Simulation summary

Task: estimate the DFT (PBE) result for NaCl-type cadmium telluride.
Answer: atomic volume 29.1 A^3/atom
Experimentally, CdTe (F-43m) has a volume of 34.01 Å³/atom (diffraction).

Task: estimate the DFT (PBEsol) result for WC-type niobium nitride.
Answer: atomic volume 10.7 A^3/atom
Experimentally, it has a volume of 10.44 Å³/atom (diffraction).

Q: What does r2SCAN meta-GGA give for TiNbMoRh in F-43m?
A: The atomic volume is 15.7 A^3/atom.

Task: estimate the DFT (PBEsol) result for TiTaWC3 in No. 107.
Answer: atomic volume 10.4 A^3/atom

Q: What does RPBE give for B2 CoGa in Pm-3m?
A: The atomic volume is 12.3 A^3/atom.
As measured, it has a volume of 11.92 Å³/atom (diffraction).

Q: What does r2SCAN meta-GGA give for ScGaAlN3 in No. 156?
A: The atomic volume is 9.7 A^3/atom.

Task: estimate the DFT (PBEsol) result for rock-salt zinc sulfide in No. 225.
Answer: atomic volume 15.8 A^3/atom
As measured, ZnS (8-layer polytype, P63mc) has a volume of 19.71 Å³/atom (diffraction).

Q: What does PET-OMAD-S (machine-learned potential) give for AgCuAl2 in No. 187?
A: The atomic volume is 14.7 A^3/atom.

Q: What does DFT-LDA give for calcium chloride in No. 225?
A: The atomic volume is 23.2 A^3/atom.
In the lab, CaCl2 (Pnnm) shows a volume of 28.09 Å³/atom (diffraction).

Task: estimate the DFT-LDA result for β-quartz beryllium fluoride.
Answer: atomic volume 12.0 A^3/atom
When BeF2 (P6222) is measured, the volume is 12.43 Å³/atom (diffraction).

Q: What does DFT-LDA give for zinc-blende Si0.5Ge0.5?
A: The atomic volume is 20.6 A^3/atom.

Task: estimate the RPBE result for antiperovskite Ca3NSb.
Answer: atomic volume 23.9 A^3/atom
When Ca3NSb (Pm-3m) is measured, the volume is 22.87 Å³/atom (diffraction).

Task: estimate the DFT (PBEsol) result for tin arsenide in No. 107.
Answer: atomic volume 24.2 A^3/atom

Task: estimate the PBE+rVV10L result for α-molybdenum diboride in No. 191.
Answer: atomic volume 8.8 A^3/atom
Experiment gives it a volume of 8.27 Å³/atom (diffraction).

Task: estimate the MEAM (force field) result for fcc copper (biaxial ε∥ = +2.25%, (001) plane).
Answer: atomic volume 11.9 A^3/atom
As measured, unstrained Cu (Fm-3m) has a volume of 11.49 Å³/atom (180 K, diffraction).

Q: What does r2SCAN meta-GGA give for K2PtBr4 in P4/mmm (-1% biaxial strain in the (001) plane)?
A: The atomic volume is 33.5 A^3/atom.

Q: What does DFT (PBEsol) give for Nb2Si in No. 164?
A: The atomic volume is 17.2 A^3/atom.

Q: What does EAM (force field) give for W7Mo in Pm-3?
A: The atomic volume is 16.6 A^3/atom.

Task: estimate the DFT (PBEsol) result for InAl2P2N in No. 156.
Answer: atomic volume 18.6 A^3/atom

Q: What does PET-OMat-S (machine-learned potential) give for AgIn3 in No. 187?
A: The atomic volume is 24.8 A^3/atom.

Task: estimate the DFT-LDA result for MoNiAl2 in No. 225.
Answer: atomic volume 13.0 A^3/atom

Q: What does rigid-ion Morse (force field) give for SiGe3O8 in Immm?
A: The atomic volume is 9.1 A^3/atom.

Task: estimate the PET-OMAD-S (machine-learned potential) result for rock-salt sodium bromide in No. 225.
Answer: atomic volume 26.1 A^3/atom
As measured, it has a volume of 26.65 Å³/atom (305 K, diffraction).

Q: What does DFT (PBEsol) give for hcp Zn in P63/mmc (-2.4% biaxial strain in the (0001) plane)?
A: The atomic volume is 14.5 A^3/atom.
As measured, unstrained Zn (P63/mmc) has a volume of 15.21 Å³/atom (diffraction).

Task: estimate the PET-OMat-S (machine-learned potential) result for ordered Zr0.75Ti0.25N in No. 221.
Answer: atomic volume 11.6 A^3/atom

Task: estimate the r2SCAN meta-GGA result for B3 aluminum arsenide (biaxial ε∥ = -0.75%, (001) plane).
Answer: atomic volume 22.7 A^3/atom
When unstrained AlAs (F-43m) is measured, the volume is 22.67 Å³/atom (diffraction).

Task: estimate the DFT (PBEsol) result for 3R-copper aluminum oxide (under 4 GPa pressure).
Answer: atomic volume 9.7 A^3/atom
In experiments on CuAlO2 (R-3m) at ambient pressure, the volume is 10.04 Å³/atom (diffraction).

Task: estimate the MACE-MPA-0 (machine-learned potential) result for LaCuSe2 in No. 166.
Answer: atomic volume 34.4 A^3/atom
In the lab, LaCuSe2 (P21/c) shows a volume of 23.06 Å³/atom (diffraction).

Q: What does PET-OMat-S (machine-learned potential) give for Li2ZrN2 in P-3m1?
A: The atomic volume is 10.2 A^3/atom.

Task: estimate the PET-OMAD-S (machine-learned potential) result for Cs2PtC2 in No. 164.
Answer: atomic volume 28.0 A^3/atom
Measurements on it find a volume of 28.71 Å³/atom (diffraction).

Task: estimate the PET-OMAD-S (machine-learned potential) result for rock-salt SrS in Fm-3m.
Answer: atomic volume 26.6 A^3/atom
In the lab, it shows a volume of 27.27 Å³/atom (diffraction).

Task: estimate the DFT-LDA result for hexagonal lanthanum oxide (under 4 GPa pressure).
Answer: atomic volume 15.1 A^3/atom
Experiment gives La2O3 (Ia-3) at ambient pressure a volume of 18.62 Å³/atom (diffraction).